Computed values

According to r2SCAN+rVV10, triclinic C15Bi2O15W3 [P-1] (at a pressure of 2 GPa) has a lattice constant a of 6.530 Å, a b-axis length of 10.32 Å, a lattice parameter c of 16.29 Å, a calculated density of 4.421 g/cm³, a mean NN distance of 1.316 Å and a distance from oxygen to the closest atom in its first coordination shell of 1.142 Å. In experiments on C15Bi2O15W3 (P-1), a = 6.927, b = 10.853, c = 17.25 Å (X-ray diffraction, on the paper's own axes). At the HSE level, tetragonal SrHg4Ge3 [P4/mmm] shows a softest optical mode frequency at q = 0 (negative if unstable) of 21.81 cm⁻¹. At the GGA-PBEsol level, orthorhombic Mg14Si5O24 [Pbam] ((001) in-plane biaxial strain of +1%) shows a softest optical mode frequency at q = 0 (negative if unstable) of 106.6 cm⁻¹. According to r2SCAN+D3(BJ), orthorhombic trifluoroiodomethane (CIF3) [Cmc21] ((010) in-plane biaxial strain of -1.5%) has a strain-induced change in total energy of 1.374 meV/atom and a mean in-plane normal stress in the tension-positive convention of -0.311 GPa. According to GGA-PBEsol, tetragonal Fe5GaSn2 [P4/mmm] has a density of states N(E) averaged over approximately E_F ± 0.4 eV of 1.133 states/eV per atom, a spin polarization ratio near the Fermi energy of -41.99 % and a max. atomic spin moment m_s of 2.651 μB. At the PET-MAD-S 1.6 (machine-learned potential) level, In5As3S3 [Pmm2] (+3.6% biaxial strain in the (010) plane) shows a strain-induced change in total energy of 17.28 meV/atom and a mean in-plane normal stress in the tension-positive convention of 2.617 GPa. At the r²SCAN level, Cd2Hg2S3Se [Pm] shows an electron band mass of 0.05 mₑ. According to GGA-PBEsol, orthorhombic RuCoNiSi6 [Imm2] has a density of states N(E) averaged over approximately E_F ± 0.2 eV of 0.343 states/eV per atom.